Formula	Space group	Case	Functional	Remark	Result	experiment
SrAu2Sb2	P21/m	(11-2) surface	r2SCAN+rVV10	-	workfunction 4.1 eV	-
RbNaCrO4	P31c	(0001) surface, no spin	DFT-r2SCAN	may be polar	surface energy γ 0.4 J m-2	-
Sc2MgGe2 (scandium magnesium germanide)	P4/mbm, no. 127	(110) surface plane	DFT-r2SCAN	-	surface energy γ 1.4 J m-2	-
Ag2HgSnTe2Se2	C2, no. 5	(110) surface plane	r2SCAN+rVV10	-	surface energy γ 0.3 J m-2	-
intermetallic FeIr2	Cmmm, no. 65	-	DFT-PBEsol	-	max. current spin polarization P_max over all directions (e–ph scattering only) 0.00 %; magnitude of the average transport spin polarization (electron–phonon scattering only) 0.00 %; smallest principal value of the phonon-limited resistivity tensor at 300 K 39.86 micro-ohm cm	-
Ti4O5 (titanium oxide)	I4/m, no. 87	-	r2SCAN+rVV10	-	cell volume per atom 10 Å^3/atom	-
La3ZnO (lanthanum zinc oxide)	Imma, no. 74	-	DFT-r2SCAN	-	rigidity modulus 24 GPa; tensile modulus 64 GPa	-
Li2CdI4 (lithium cadmium iodide)	I-42m, no. 121	(211) surface plane	r2SCAN+rVV10	-	surface energy γ 0.2 J m-2	-
1T-PtTe2	-	-	Eliashberg theory (on r2SCAN's linear response, with PBEsol's spin-orbit correction)	relaxed again to a c axis 7% longer than its try's	linear specific heat coefficient γ_el (r2SCAN, incl. any SOC correction) 3.69 mJ/(mol K²); T_c (anisotropic Eliashberg, r2SCAN, any SOC correction included) 0.0 K; λ_ep 0.35; superconducting transition temperature from isotropic Eliashberg theory 0.0 K	-
Ca2CdZn2S5 (calcium cadmium zinc sulfide)	I-4m2, no. 119	-	DFT-r2SCAN	-	density ρ 3.24 g/cm3; ΔE vs. competing phases 190 meV atom⁻¹; E_coh 3.63 eV/atom	-
Mg3Te2Se	Cmc21, no. 36	-	r2SCAN+rVV10	-	cell volume per atom 31 Å^3/atom	-
monoclinic AlNbO4	-	pair: Al Nb	a learned potential, in random cells that it relaxed and DFT didn't	-	E_ord (MLIP energies, cells relaxed with the MLIP and not DFT) 113 meV atom⁻¹	-
Ca3SnF2 (calcium tin fluoride)	Pnma, no. 62	-	DFT-HSE06	-	calculated lowest direct bandgap 1.45 eV	-
Ca2InN (calcium indium nitride)	Cmcm, no. 63	-	Meep, on r2SCAN+rVV10	-	ER of the wire-grid polarizer (WGP) at 365 nm 20.4 dB; pass-axis transmittance of the wire grid at 365 nm 64 %	-
CaBi2Ta2O9 (calcium bismuth tantalum oxide)	I4/mmm, no. 139	-	DFT-HSE06	-	cell volume per atom 13 Å^3/atom	CaBi2Ta2O9 (Cmc21): volume = 13.21 Å³/atom (diffraction)
Cu2MgSiSe2S2	Pmn21	-	DFT-HSE06	-	calculated lowest direct bandgap 2.48 eV	-
Sc5Sb4S	I4/m, no. 87	-	r2SCAN+rVV10	-	density ρ 5.23 g/cm3; ΔE vs. competing phases 42 meV atom⁻¹; E_coh 4.83 eV/atom; DOS at the Fermi level 0.26 per eV per atom	-
Er2AlS (erbium aluminum sulfide)	Cmcm, no. 63	-	DFT-r2SCAN	without scattering by electrons; metallic, and in good metals electrons carry most of the heat; the lattice part leaves out scattering by electrons, so may be too high	r2SCAN-BTE κ_l ∥ a at 300 K 8.75 W/m-K; b-axis lattice thermal conductivity at 300 K from the Boltzmann transport equation with r2SCAN 5.85 W/m-K; lattice thermal conductivity along the c axis at 300 K (BTE, r2SCAN) 10.15 W/m-K; average lattice thermal conductivity κ_L at 300 K without isotope scattering (Boltzmann transport equation, r2SCAN) 8.37 W/m-K; highest principal lattice thermal conductivity (LTC) at 300 K from an r2SCAN phonon BTE calculation 10.15 W/m-K	-
BaZn2O3	Immm	-	DFT-r2SCAN	-	r2SCAN-BTE κ_l ∥ a at 300 K 4.32 W/m-K; b-axis lattice thermal conductivity at 300 K from the Boltzmann transport equation with r2SCAN 4.01 W/m-K; lattice thermal conductivity along the c axis at 300 K (BTE, r2SCAN) 3.94 W/m-K; mean free path above which phonons carry half of the heat at 300 K (Boltzmann transport, r²SCAN) 19.4 nm; average lattice thermal conductivity κ_L at 300 K without isotope scattering (Boltzmann transport equation, r2SCAN) 4.11 W/m-K; four-phonon (4ph) share of scattering among the phonons responsible for heat transport at 300 K from the Peierls–Boltzmann equation in r2SCAN 7.7 %	-
Ti3InC4 (titanium indium carbide)	Pm-3m, no. 221	-	isotropic Eliashberg theory in r2SCAN	-	T_c from the isotropic Eliashberg equations using r2SCAN with any SOC correction applied 1.2 K	-
ordered Sb2Te1.5S1.5	Pmc21, no. 26	-	DFT-r2SCAN	-	calculated Kane energy parameter of the lowest vertical band-to-band transition 0.31 eV	-
CuGaSeS	Pmm2, no. 25	-	DFT-r2SCAN	-	rigidity modulus 35 GPa; tensile modulus 91 GPa	-
ZnCN2	I-42d	-	DFT-HSE06	-	cell volume per atom 13 Å^3/atom	volume = 13.16 Å³/atom (293 K, diffraction)
intermetallic Ho2Fe3Al	R-3m, no. 166	-	DFT-r2SCAN	4f moments left out	maximum on-site magnetic moment 2.52 Bohr magnetons; saturation magnetization 0.00 T; absolute DOS spin polarization at E_F 0.00 %; min(E_non-FM) − E_FM -91 meV per magnetic atom	-